Calculated properties

SmPd₂Al₃ (space group P6/mmm, #191) was studied in GGA-PBE, where its a equals 5.446 Å and its c equals 4.231 Å. Measurements on SmPd2Al3 (P6/mmm) find a = 5.413, c = 4.2 Å (diffraction).

LaSbS₂Br₂ (space group P2₁/c, #14) was studied in MS2, where its a equals 8.791 Å, its length of lattice vector b equals 9.251 Å, its c equals 17.608 Å and its β angle equals 103.99 deg.

cadmium ferrite (CdFe₂O₄) (geometry: r2SCAN+U) was studied in B3LYP, where its calculated VBM–CBM gap equals 3.30 eV. In experiments on it, the band gap is 2.3 eV.

Within r2SCAN0, Ti₂SnC MAX phase (space group P6₃/mmc, #194) is found to have a second-order elastic constant C33 of 315 GPa, a second-order elastic constant C44 of 109 GPa and a second-order elastic constant C66 of 112 GPa.

chalcopyrite CuFeS₂ was studied in r²SCAN (remark: in its own antiferromagnetic order), where its net magnetic moment μ equals 0.00 μ_B/atom.

Within rev-vdW-DF2, VAu₂ (space group Cmcm, #63) is found to have a m_spin(V) of 1.85 Bohr magnetons.

CsCl-type TlBr (space group Pm-3m) (on the r2SCAN+rVV10 structure) was studied in r2SCAN+rVV10 with independent particles and r2SCAN+rVV10's gap, where its high-frequency dielectric constant ε∞ equals 6.00. Experiment gives it an electronic permittivity of 5.64 (low temperature).

α-Sm (space group R3̄m, #166) was studied in revPBE+D3, where its longitudinal wave velocity vl equals 3.03 km/s, its vT equals 1.79 km/s and its θD equals 185 K. Experiment gives Sm (R-3m) a longitudinal speed of sound of 2.875 km/s (293 K), a transverse speed of sound of 1.64 km/s and a Debye temperature of 147 K (calorimetric).